{"formula": "AlGaIr₂Mn₂Ti₂", "sg": "P4̄m2, tetragonal", "xc": "r²SCAN", "remark": "doubtful", "formation energy [eV per atom]": -0.66}
{"formula": "Sb2SeO6", "sg": "Ccce", "xc": "GGA-PBEsol", "optical transition energy (median) [eV]": 5.497}
{"formula": "As₄IrRh₃Zr₄", "sg": "P4̄3m, cubic", "xc": "PET-OMAD-S+D3(BJ) (machine-learned potential)", "bulk modulus B [GPa]": 190}
{"formula": "La2YScO6", "sg": "P-6m2", "case": "-3% uniaxial strain along [0001], other dimensions held", "xc": "B3PW91", "theoretical E_gap [eV]": 3.41}
{"formula": "CoLaNi₄", "sg": "Cmmm, orthorhombic", "xc": "GGA-PBEsol", "formation energy [eV per atom]": -0.20, "observed": "CoLaNi4 (CaCu5 type, P6/mmm): formation enthalpy = -147.3 kJ/mol (298 K)"}
{"formula": "AlCa₅In₄", "sg": "P4/mmm, tetragonal", "case": "on the lattice of Ca5Mg4Al", "xc": "r²SCAN+SOC", "N(E) within ~0.2 eV of E_F [states/eV per atom]": 0.438}
{"formula": "manganese aluminum boride MAB phase", "sg": "Cmmm, orthorhombic", "xc": "DFT-LDA", "N(E) within ~0.2 eV of E_F [states/eV per atom]": 0.561, "spin polarization near the Fermi level [%]": 21.13, "largest atomic spin magnetic moment [μ_B]": 0.377, "observed": "ordered moment = 0.71 μB (for Mn, 1.6 K, neutron powder diffraction)"}
{"formula": "beta-TeO2", "sg": "Pbca", "case": "at 2 GPa", "xc": "r²SCAN+D3(BJ)", "reciprocal of the direction-averaged inverse hole effective mass [m₀]": 0.789}
{"formula": "MoNb₂V₃", "sg": "R3̄m, rhombohedral", "case": "-3% biaxial strain in the (0001) plane", "xc": "mBEEF", "energy relative to the unstrained structure [meV per atom]": 26.46, "mean biaxial stress (tension positive) [GPa]": -9.411}
{"formula": "AuCuGe₂La", "sg": "I4̄m2, tetragonal", "xc": "HSE", "bulk modulus B [GPa]": 99}
{"formula": "CuLa₂LiO₂S₂", "sg": "P4̄m2, tetragonal", "xc": "vdW-DF-C09", "reciprocal of the direction-averaged inverse hole effective mass [m₀]": 0.740}
{"formula": "BiTe", "sg": "Fm-3m", "case": "+1.5% biaxial strain in the (001) plane", "xc": "WC", "theoretical E_gap [eV]": 0.00}